First-principles data

Q: What does r²SCAN+rVV10 give for HfS₂Se₂Ti in P3̄m1, No. 164 (remark: doubtful: it includes the strain energy of another functional's geometry)?
A: The ΔEf is -1.52 eV atom⁻¹.

Task: estimate the vdW-DF result for caesium dichlorobromide (CsBrCl₂) in P6₃/mmc, No. 194 (+3% biaxial strain parallel to (0001)) (remark: doubtful).
Answer: hole effective mass (harmonic mean over directions) 2.360 m0

Task: estimate the r²SCAN result for HfNV₂ in Cmmm, No. 65.
Answer: volume per atom 13.1 Å3/atom

Q: What does MS0 give for Au₄LiSn in F4̄3m, No. 216?
A: The density of states within about 0.2 eV of the Fermi energy is 0.576 states/eV per atom.

Q: What does MACE-MPA-0 (machine-learned potential) give for YSc2InN in P4/mmm (+3% biaxial strain in the (100) plane)?
A: The volume per atom is 20.2 Å3/atom.

Task: estimate the HSE06 result for GaO₅SrTa in C2/c, No. 15 (-0.75% uniaxial strain parallel to [010]).
Answer: theoretical Eg (direct) 5.311 eV, E_strain 0.553 meV per atom and applied uniaxial stress (σ > 0 for tension) -1.600 GPa

Q: What does HSE06+BSE give for calcium diselenite (CaSe₂O₅) in C2/c, No. 15?
A: The Eb (lowest direct exciton) is 1.438 eV, the excitation energy of the lowest-lying bright excitonic state is 3.419 eV and the index of refraction n at a wavelength of 589 nm accounting for electron-hole attraction is 2.027.

Q: What does PBEsol give for CsH₄PtRb in I4̄m2, No. 119 (remark: without LO-TO splitting)?
A: The highest optical phonon frequency at Γ is 2050 cm⁻¹.

Q: What does LDA give for Fe₆InSb in P4/mmm, No. 123 (+3.6% biaxial strain parallel to (001))?
A: The density of states within about 0.2 eV of the Fermi energy is 0.966 states/eV per atom, the electron spin polarization in an energy window around EF is -69.96 %, the largest on-site spin moment is 2.451 μ_B, the MAE per atom (> 0 for easy axis) is -0.119 meV per atom, the magnetocrystalline anisotropy energy per unit volume (positive values favor an easy axis) is -1.502 MJ/m³ and the orbital magnetic moment of the most magnetic element is 0.057 μ_B.

Task: estimate the r²SCAN+rVV10 result for orthorhombic GeS in Pnma (+1.8% shear strain between [100] and [010]).
Answer: hole effective mass (harmonic mean over directions) 1.016 m0, E_strain 0.513 meV per atom and shear stress σs 0.435 GPa
Measurements on unstrained GeS (orthorhombic layered, Pnma) find a hole mass of 2.44 m_e (along c, 77 K, ARPES).

Q: What does PBEsol give for Pb2NbO4 in I4/mmm?
A: The wavenumber of the lowest-lying optical phonon at the Brillouin zone centre (negative if imaginary) is -32.13 cm⁻¹.

Task: estimate the r²SCAN result for Al₅CoNiTi₄ in Pm, No. 6.
Answer: volume per atom 15.3 Å3/atom

Task: estimate the OFR2 result for N₄RuTi₂Zr in P6̄m2, No. 187 (under 3 GPa).
Answer: density of states within about 0.2 eV of the Fermi energy 0.711 states/eV per atom

Task: estimate the r²SCAN result for Sn3GeO8 in Pmmm (-1% biaxial strain in the (010) plane).
Answer: hole effective mass (harmonic mean over directions) 1.529 m0, E_strain 4.368 meV per atom and average of the two in-plane principal stresses (tension taken as positive) -5.712 GPa

Task: estimate the PBEsol result for Sn4GeSiC2 in Pm (+1.5% uniaxial strain along [100]).
Answer: volume per atom 22.2 Å3/atom

Q: What does r²SCAN give for CuAg3Zn2Si2S8 in P1 (+2% uniaxial strain along [010], other dimensions held)?
A: The hole effective mass (harmonic mean over directions) is 0.954 m0, the E_strain is 2.432 meV per atom and the applied uniaxial stress (σ > 0 for tension) is 1.986 GPa.

Q: What does DD-RSH-CAM give for Y3ScO6 in R-3 (at 16 GPa)?
A: The theoretical Eg (direct) is 7.962 eV.

Q: What does EAM (force field) give for Co₄Ni₄Pt in I4/mmm, No. 139?
A: The volume per atom is 11.3 Å3/atom.

Q: What does SevenNet-l3i5 (machine-learned potential) give for NbNi₂TiZn₂ in P3̄m1, No. 164 ((0001) biaxial strain, ε∥ = +1.5%, ε⊥ = 0)?
A: The E_strain is 7.053 meV per atom and the average of the two in-plane principal stresses (tension taken as positive) is 5.245 GPa.

Task: estimate the PBEsol result for Ga4AlBP6 in P3m1.
Answer: transverse sound velocity vt of the polycrystalline aggregate 3.844 km/s and Debye temperature ΘD from the average sound velocity 478.5 K

Task: estimate the HSE06 result for O₈SnTi₃ in P2, No. 3.
Answer: theoretical E_gap 3.97 eV

Q: What does evGW0@PBEsol give for wurtz-kesterite copper zinc silicon sulfide?
A: The theoretical E_gap is 2.74 eV.
In the lab, Cu2ZnSiS4 (orthorhombic, wurtzite-derived, Pmn21) shows a band gap of 3.25 eV.

Q: What does PBEsol give for As₄Ga₄SZn in R3m, No. 160?
A: The volume per atom is 22.1 Å3/atom.

Q: What does PBEsol give for Ir₆MnMo in P6̄m2, No. 187 (spin spiral, turn angle 120°)?
A: The largest on-site spin moment is 2.389 μ_B and the energy relative to the ferromagnetically initialized state is 86.21 meV per Mn atom.

Q: What does SevenNet-0 (machine-learned potential) give for Ag₂Cu₂EuGe₄Sr in C222, No. 21?
A: The ΔEf is -0.37 eV atom⁻¹.

Q: What does HSE06 give for BaIr2In9 in P6/mmm?
A: The theoretical E_gap is 0.00 eV.

Task: estimate the r²SCAN+D3(BJ) result for C34H26 in P-1 (at 1 GPa).
Answer: volume per atom 8.7 Å3/atom
In the lab, C34H26 (P-1) at ambient pressure shows a volume of 10.47 Å³/atom (293 K, diffraction).

Task: estimate the MS2 result for Al₄AsBP₄ in R3m, No. 160.
Answer: theoretical Eg (direct) 1.268 eV

Q: What does PBEsol give for AsCu₃S₄ in I4̄2m, No. 121?
A: The theoretical E_gap is 0.00 eV.
Experimentally, AsCu3S4 (I-42m) has a band gap of 1.2 eV.

Q: What does HSE06 give for Al₂As₂InSb in Cm, No. 8?
A: The theoretical E_gap is 1.52 eV.

Task: estimate the TASK result for Mn₅Pt in Pmmm, No. 47.
Answer: density of states within about 0.2 eV of the Fermi energy 0.889 states/eV per atom

Q: What does TM give for Co₅Mn₂Pt in P4mm, No. 99 (+3% biaxial strain parallel to (110))?
A: The theoretical E_gap is 0.00 eV.